First-principles data

| compound | space group | case | functional | remark | result | experiment |
|---|---|---|---|---|---|---|
| BiSbTe3 | No. 26 | - | r2SCAN+rVV10 | doubtful: it includes the strain energy of another functional's geometry | ΔHf -0.14 eV per atom | - |
| Bi3SbTe6 | R3m | +1% biaxial strain in the (001) plane | PET-OMat-S+D3(BJ) (machine-learned potential) | - | strain energy Es 0.980 meV atom⁻¹; average of the two in-plane principal stresses (tension taken as positive) 0.470 GPa | - |
| CdI2-type MgBr2 | No. 164 | +0.5% (0001) biaxial strain | LDA | - | average volume per atom 25.2 Å3/atom | - |
| hexagonal NiSe | No. 194 | - | vdW-DF-cx | - | computed VBM–CBM gap 0.00 eV | - |
| RbAgO | I4/mmm | started as I4/mmm | r2SCAN | - | computed VBM–CBM gap 1.83 eV | - |
| AgLi2Cl3 | No. 71 | - | PBEsol | without LO-TO splitting | ω_max(Γ) 280 cm⁻¹ | - |
| ZrO2 | P42/nmc | - | r2SCAN | without LO-TO splitting | ω_max(Γ) 647 cm⁻¹ | highest zone-centre phonon 648 cm⁻¹ (tetragonal, powder, Raman spectroscopy) |
| Mg2Cd2Zn3O7 | R3m | +1.2% biaxial strain in the (0001) plane | BLYP+D3 | - | strain energy Es 2.410 meV atom⁻¹; average of the two in-plane principal stresses (tension taken as positive) 2.092 GPa | - |
| BiSb3S6 | - | ultrathin sheet, in-plane εxx = εyy = +1.6% | PW91 | - | computed Eg (direct) 1.068 eV | - |
| InScN2 | No. 8 | - | PBE | - | ΔHf -0.79 eV per atom | - |
| WTiLi2O6 | No. 146 | at a pressure of 6 GPa | PBEsol | - | a-axis lattice constant 5.000 Å; unit-cell edge length c 13.63 Å; mass per unit volume 5.768 g/cc; mean distance to the closest neighbouring atom 1.873 Å | - |
| monoclinic GaInO3 | No. 12 | -0.5% uniaxial strain parallel to [010] | HSE06@PBE | - | computed Eg (direct) 3.459 eV | unstrained GaInO3 (β-Ga2O3 type, C2/m): band gap 3.3 eV (approximate) |
| Sn4SSe7 | Pm | - | r2SCAN | - | near-Fermi-level density of states (DOS, window half-width ≈ 0.4 eV) 0.205 states/eV per atom | - |
| Na2H2BiI | Pm | - | PBE | - | avg. 1NN shell distance (Bi site) 1.862 Å | - |
| ScInGa2O6 | R3 | - | MACE-MPA-0 (machine-learned potential) | - | average volume per atom 11.2 Å3/atom | - |
| AlGa3As4 | No. 25 | +3% uniaxial strain parallel to [100] | PET-OMAD-S (machine-learned potential) | - | average volume per atom 23.1 Å3/atom | - |
| α-AlLiO2 | No. 166 | - | r2SCAN | - | ε∞ (isotropic average) 2.918 | - |
| Al3Co | No. 221 | -1.5% uniaxial strain parallel to [111] | r2SCAN | without LO-TO splitting | ω_max(Γ) 434 cm⁻¹ | - |
| TiZrHf2O8 | No. 8 | -1% (010) biaxial strain | PBEsol | - | computed Eg (direct) 3.137 eV | - |
| VGeSi | No. 22 | - | LDA | - | computed VBM–CBM gap 0.00 eV | - |
| InAl5Sb2As4 | Pmm2 | - | SCAN | doubtful | hole effective mass mh* harmonically averaged over directions 0.339 m0 | - |
| VZrSi2 | No. 26 | - | MACE-MPA-0 (machine-learned potential) | - | minimum optical phonon frequency ω_min at the Γ point (imaginary modes negative) 108.2 cm⁻¹ | - |
| CrP | P63/mmc | on the lattice of CrAs | r2SCAN | - | near-Fermi-level density of states (DOS, window half-width ≈ 0.2 eV) 0.512 states/eV per atom; spin polarisation near the Fermi level 47.56 %; largest on-site spin moment 3.001 μB | - |
| ZnCuO2 | No. 156 | - | r2SCAN | - | average volume per atom 11.5 Å3/atom | - |
| WNbZr2C4 | No. 12 | +1.2% uniaxial strain parallel to [100] | r2SCAN | - | average volume per atom 11.9 Å3/atom | - |
| C14 Zn2Ti | No. 194 | - | PBE | - | mass per unit volume 6.540 g/cc; mean distance to the closest neighbouring atom 2.631 Å; a-axis lattice constant 5.070 Å; unit-cell edge length c 8.148 Å; Zn-site bond length averaged over the 6 nearest neighbours 2.535 Å | a = 5.064, c = 8.21 Å (MgZn2 type (C14), X-ray diffraction) |
| Sn9Si3O16 | No. 21 | +3% biaxial strain parallel to (001), zero out-of-plane strain | r2SCAN+rVV10 | doubtful | hole effective mass mh* harmonically averaged over directions 3.252 m0 | - |
| Pb5S3Te2 | I4/mmm | - | PET-MAD-S 1.6 (machine-learned potential) | without LO-TO splitting | ω_max(Γ) 218 cm⁻¹ | - |
| CrWO6 | No. 25 | - | PET-MAD-S 1.6 (machine-learned potential) | doubtful: it relaxed to a cell whose proportions differ from the given one's by over 8%; without LO-TO splitting | ω_max(Γ) 1022 cm⁻¹ | - |
| AlGa2PAs2 | No. 156 | - | SCAN | - | ΔHf -0.49 eV per atom | - |
| MoW | No. 40 | +1.2% (010) biaxial strain | optB88-vdW | - | near-Fermi-level density of states (DOS, window half-width ≈ 0.2 eV) 0.512 states/eV per atom | - |
| tetragonal TiBaO3 | - | - | r2SCAN | - | average volume per atom 13.0 Å3/atom | volume 12.86 Å³/atom (diffraction) |